Calculated properties

formula  symmetry  case  functional  bulk modulus [GPa]  measured
hexagonal Cu$_4$Fe$_7$In$_{12}$TiO$_{33}$  P-6, No. 174  -  r2SCAN+U  176  -
tetragonal CdGa$_2$SnP$_4$  I-4, No. 82  -  r2SCAN meta-GGA  76  -
orthorhombic Mn$_4$OsIrPd$_4$  Amm2, No. 38  -  r2SCAN meta-GGA  167  -
triclinic Cu$_2$Mn(PO$_4$)$_2$  P1, No. 1  -  r2SCAN+U  104  -
tetragonal VZn$_3$  P4/mmm, No. 123  -  r2SCAN meta-GGA  104  -
hexagonal Ti$_2$Mn$_3$Fe  P6$_3$/mmc, No. 194  -  r2SCAN meta-GGA  124  -
PtV4N3  P63/mmc  no spin  r2SCAN meta-GGA  306  -
orthorhombic Ca$_2$BiO$_4$  Pbam, No. 55  -  r2SCAN meta-GGA  112  -
Pt3Ge2  Cmcm  -  r2SCAN meta-GGA  188  -
tetradymite-type Sb$_2$Te$_2$Se  R-3m, No. 166  -  r2SCAN+rVV10  31  bulk modulus = 44 GPa (powder, high-pressure X-ray diffraction)
AgSbSe  P21/c  -  r2SCAN meta-GGA  40  -
Mn4O5(OH)3  Pm  -  r2SCAN+U  106  -
monoclinic Ca$_3$ZnCoO$_6$  Cc, No. 9  -  r2SCAN+U  113  -
HgSbSe  R-3m  -  r2SCAN+D4  47  -
monoclinic MnFeF$_5$  C2/c, No. 15  -  r2SCAN+U  83  -
triclinic Sr$_3$LaMo$_3$O$_{12}$  P-1, No. 2  -  r2SCAN+U  124  -
orthorhombic Li$_2$Mn$_2$GeO$_5$  Cmc2$_1$, No. 36  -  r2SCAN+U  76  -
tetragonal Ba$_6$AuScHf$_2$Ti$_2$O$_{18}$  I4/mmm, No. 139  -  r2SCAN meta-GGA  162  -
monoclinic AlB$_3$C$_3$  C2/m, No. 12  -  r2SCAN meta-GGA  188  -
tetragonal Co$_2$Be  I4/mmm, No. 139  -  r2SCAN meta-GGA  197  -
triclinic FeTa$_3$O$_6$F$_6$  P-1, No. 2  -  r2SCAN meta-GGA  27  -
monoclinic VCoB$_4$  P2/m, No. 10  -  r2SCAN meta-GGA  291  -
cubic PbGe$_3$TeSe$_3$  Pm-3m, No. 221  -  r2SCAN+rVV10  58  -
rhombohedral Ba$_4$HfIr$_2$O$_{12}$  R-3m, No. 166  -  r2SCAN meta-GGA  117  -
cubic TiVN$_2$  Fd-3m, No. 227  -  r2SCAN meta-GGA  266  -
tetragonal BaSm$_2$Mn$_2$Sb$_4$  I-42d, No. 122  -  r2SCAN meta-GGA  43  -
tetragonal CrTiNb$_8$O$_7$  P4/mmm, No. 123  -  r2SCAN meta-GGA  213  -
orthorhombic ScRhP  Pnma, No. 62  -  r2SCAN meta-GGA  175  -
monoclinic LaCu$_3$AlTc$_3$O$_{12}$  P2/c, No. 13  -  r2SCAN+U  226  -
orthorhombic MoMn$_2$C  C222$_1$, No. 20  -  r2SCAN meta-GGA  160  -
hexagonal Ti$_2$Mn$_3$Ga  P6$_3$/mmc, No. 194  -  r2SCAN meta-GGA  81  -
orthorhombic FeAsTe  Pbca, No. 61  -  r2SCAN meta-GGA  116  -